## TaNbAsP (Imm2), neutral As-on-Ta antisite, 36-atom cell
DFT-PBE results
density of states N(E) averaged over approximately E_F ± 0.4 eV: 0.331 states/eV per atom

## PtHg4 (Im-3m), neutral H interstitial, 25-atom cell
TPSS results
density of states N(E) averaged over approximately E_F ± 0.4 eV: 0.209 states/eV per atom

## fcc Al
SCAN results
density of states N(E) averaged over approximately E_F ± 0.4 eV: 0.374 states/eV per atom

## Cu2O (Pn-3m), neutral Cu vacancy, 24-atom cell, O-rich
MACE-MPA-0 (machine-learned potential) results
E_f: -0.64 eV

## rosiaite-type PbSb2O6
DFT-PBE results
a: 5.382 Å
unit-cell edge length c: 5.471 Å
density ρ: 6.614 g/cm3
average nearest-neighbor distance ⟨d_NN⟩: 2.089 Å
average distance d_avg from Sb to the 6 nearest atoms: 2.025 Å
experimental value: a = 5.295, c = 5.372 Å (diffraction)

## TiAlO3 (R3c), (11-20) surface, 9.8 Å film
DFT (LDA) results
density of states N(E) averaged over approximately E_F ± 0.2 eV: 0.448 states/eV per atom
degree of spin polarisation around E_F: 89.63 %
highest spin moment of any atom: 0.739 Bohr magnetons

## TiMoN2 (P-6m2, no. 187)
DFT-PBEsol results
mean atomic volume: 9.7 Å3/atom

## NiP2O6 (P-31m, no. 162)
DFT-PBEsol results
remark: not the ground state
highest spin moment of any atom: 1.632 Bohr magnetons

## Sc2ZrAs2Se2 (Pmmm, no. 47), neutral Se interstitial (Se_{i}), supercell size: 28 atoms
DFT (LDA) results
density of states N(E) averaged over approximately E_F ± 0.4 eV: 0.298 states/eV per atom

## MgFeB4 (P6/mmm), (11-20) surface, 9.0 Å film
DFT-PBEsol results
density of states N(E) averaged over approximately E_F ± 0.2 eV: 0.459 states/eV per atom
degree of spin polarisation around E_F: 7.85 %
highest spin moment of any atom: 1.860 Bohr magnetons

## brookite TiO2(010) (Pbca, no. 61), slab thickness = 13.9 Å
DFT-r2SCAN results
IP: 8.13 eV
experimental value: TiO2 (phase not stated): ionisation energy = 7.3 eV

## CoNi2Al3 (P4/mmm), (110) surface, 8.0 Å film
DFT-PBE results
density of states N(E) averaged over approximately E_F ± 0.2 eV: 0.648 states/eV per atom

## cubic AlP
PET-OMat-S (machine-learned potential) results
bulk elastic modulus: 82 GPa
experimental value: bulk modulus = 95 GPa

## CrGe2Se2S (Immm, no. 71)
WC results
magnetic moment: 0.67 Bohr magnetons per atom

## Cu4TiS4 (I-42m, no. 121)
WC results
remark: doubtful: it includes the strain energy of another functional's geometry
heat of formation: -0.60 eV atom⁻¹

## ordered PdTe0.75S1.25 (R3, no. 146)
DFT-r2SCAN results
density of states N(E) averaged over approximately E_F ± 0.4 eV: 0.506 states/eV per atom

## W2MoN3 (P-62m, no. 189)
PET-MAD-S 1.6 (machine-learned potential) results
mean atomic volume: 10.1 Å3/atom

## InScN2 (P3m1)
PET-OMAD-S (machine-learned potential) results
mean atomic volume: 14.8 Å3/atom

## MgCdZn4O6 (Pmm2, no. 25), neutral O vacancy defect (Vac_{O}) (next to 1 Mg and 3 Zn), 24 atoms per supercell, pure elements as reference
MACE-MPA-0 (machine-learned potential) results
E_f: 4.76 eV

## ordered Mo0.5W0.5S2 (Cm, no. 8), nanosheet, 2 ML
PBE+D3(BJ) results
cleavage energy E_cl: 0.57 J/m2

## Na3SbS4 (I-43m, no. 217)
DFT-PBE results
a: 7.254 Å
density ρ: 2.775 g/cm3
average nearest-neighbor distance ⟨d_NN⟩: 2.595 Å
mean shortest distance from S to any other atom: 2.367 Å
experimental value: a = 7.191 Å (powder XRD)

## AlInGaPSb2(110) (C2221, no. 20), slab thickness = 5.7 Å
DFT-PBEsol results
electron affinity (EA): 3.76 eV

## ordered In0.5Ga0.5Se0.5Te0.5 (R3m, no. 160), ε_biaxial = -2.4%, strain plane (0001) in the ordered-cell basis
r2SCAN+D3(BJ) results
theoretical largest E_g near the Fermi energy: 1.055 eV
theoretical E_LUMO − E_HOMO: 1.055 eV

## sphalerite-type ZnTe
DFT (LDA) results
bulk elastic modulus: 56 GPa
experimental value: bulk modulus = 51 GPa

## CrFeTe2(010) (Imm2, no. 44), slab thickness = 17.1 Å
AM05 results
magnetic moment: 1.66 Bohr magnetons per atom

## ordered TiSTe0.75Se0.25 (P3m1, no. 156)
PBE+D3(BJ) results
density of states N(E) averaged over approximately E_F ± 0.4 eV: 0.420 states/eV per atom
ΔE_mix vs. P3m1 TiSSe and P3m1 TiSTe: -1.186 meV atom⁻¹

## HfSnS4 (Pc), (010) surface, 6.3 Å film
AM05 results
IP: 6.04 eV

## VCr2O6 (P42/mnm)
rSCAN results
magnetic moment: 0.56 Bohr magnetons per atom

## Ti2Co4AgAl(100) (Cmmm, no. 65), slab thickness = 9.1 Å
DFT-PBEsol results
surface energy σ: 2.47 J/m2

## ordered Mg0.5Zn0.5O (Ima2, no. 46), neutral O vacancy defect (Vac_{O}) (next to 1 Mg and 3 Zn), supercell size: 32 atoms
DFT-PBEsol results
mean radial displacement of the defect's first coordination shell (positive outward): -0.130 Å
largest displacement magnitude among host-lattice atoms: 0.256 Å

## ordered CuSe1.5S0.5 (Pm, no. 6)
PET-OMAD-S (machine-learned potential) results
bulk elastic modulus: 79 GPa

## ordered Zr0.5Ti0.5PCl, Bi substitutional on Ti (Bi_{Ti}) in a sheet, substitution level 1/6
DFT-r2SCAN results
substitution energy E_sub: 3.00 eV